First-principles data

Crystal; Symmetry; Theory; Calculated lowest direct bandgap [eV]; expt.
ordered Mg0.5Zn0.5O; #31; HSE06 hybrid DFT; 3.508; Mg0.5Zn0.5O (alloy, P63mc): band gap = 4.5 eV (film)
ordered In0.2Ga0.4Al0.4Sb; #119; vdW-DF-C09; 0.280; -